- LiBaGaBi₂ (space group I4̄m2, no. 119): r2SCAN E_form -0.67 eV atom⁻¹
- BaPt2In2 (space group I4/mmm): HSE06 theoretical E_gap 0.00 eV
- Ba₂LaO₃F (space group P4/nmm, no. 129): r2SCAN+D3(BJ)-ATM mean clamped-ion dielectric constant 3.502, long-wavelength index of refraction (isotropic average) 1.871, birefringence Δn (ne − no) -0.029
- SnCoGe (space group F-43m): PBEsol density of states within about 0.2 eV of the Fermi energy 0.529 states/eV per atom, average band velocity magnitude at EF 5.617 10⁵ m/s, Hill-averaged shear modulus GH 34.95 GPa, VRH Young's modulus 95.64 GPa, elastic constant C11 183.8 GPa, elastic constant C12 89.48 GPa
- LaNiRuSi₂ (space group I4̄m2, no. 119), on the lattice of LaNiRuGe2: HSE06 frequency of the lowest Γ-point optical mode (negative values denote imaginary frequencies) 122.3 cm⁻¹
- Pt₂CuAs (space group Fm3̄m, no. 225): PET-OMat-S (machine-learned potential) elastic constant C11 176.5 GPa, elastic constant C12 178.2 GPa, elastic constant C44 49.26 GPa
- TiV₂Ru (space group F4̄3m, no. 216), at 9 GPa: HISS theoretical E_gap 0.00 eV
- K5AuO2S (space group P4/mmm): HSE03+SOC theoretical Eg (direct) 2.481 eV, directionally averaged hole effective mass (harmonic mean) 2.433 m_e, Hill-averaged shear modulus GH 12.43 GPa, VRH Young's modulus 32.31 GPa, elastic constant C11 49.11 GPa, elastic constant C12 7.99 GPa
- CaSn₃Te₄ (space group Pm3̄m, no. 221): PET-OMAD-S (machine-learned potential) compression modulus 40 GPa
- pyrite-type zinc peroxide: MS2 (remark: doubtful: it includes the strain energy of another functional's geometry) E_form -0.76 eV atom⁻¹ [observed: formation enthalpy = -300 kJ/mol]
- Y₃AuCu₂ (space group P4/mmm, no. 123): PET-MAD-S 1.6 (machine-learned potential) compression modulus 74 GPa
- Ag₂CS₃ (space group P2₁/m, no. 11): SevenNet-0 (machine-learned potential) E_form 0.12 eV atom⁻¹
- InGaSb₂ (space group I4̄2d, no. 122): HSE06 theoretical E_gap 0.48 eV [observed: Ga0.5In0.5Sb (alloy, F-43m): band gap = 0.34 eV]
- TaZnGa₂ (space group P4/mmm, no. 123): PBEsol E_form -0.11 eV atom⁻¹
- HfZr₂O₆ (space group P3̄1m, no. 162): mBJ theoretical E_gap 4.45 eV
- RbVCl₆ (space group R3̄, no. 148): BEEF-vdW V/N 29.2 Å3/atom
- AgIn₂AsS₂ (space group I4̄m2, no. 119), at 2 GPa: SevenNet-0 (machine-learned potential) (remark: without LO-TO splitting) ω_max(Γ) 274 cm⁻¹
- Nb₂GaAl₃ (space group R3̄m, no. 166), at 6 GPa: PBEsol frequency of the lowest Γ-point optical mode (negative values denote imaginary frequencies) 100.8 cm⁻¹
- Cd₃SnS₂Te₂ (space group P3m1, no. 156), at 6 GPa: evGW@r2SCAN theoretical Eg (direct) 1.398 eV
- lithium oxide (space group P4₂/mnm, no. 136), -0.75% uniaxial strain along [100]: PBEsol V/N 9.4 Å3/atom [observed: unstrained Li2O (Fm-3m): volume = 8.26 Å³/atom (diffraction)]
- nickel carbodiimide (space group P6̄m2, no. 187), at 8 GPa: LDA+U magnetic moment 0.00 μB/atom
- MoRuAg (space group I4mm, no. 107): HSE12s compression modulus 163 GPa
- Ga₅Al₃Sb₄As₄ (space group Amm2, no. 38): TM (remark: doubtful: it includes the strain energy of another functional's geometry) energy relative to the composition-weighted average of Ga₅Al₃Sb₈ and Ga₅Al₃As₈ in their Amm2 forms 33.33 meV per atom
- Mg₃TiRh₄ (space group R3̄m, no. 166): PET-MAD-S 1.6 (machine-learned potential) frequency of the lowest Γ-point optical mode (negative values denote imaginary frequencies) 123.0 cm⁻¹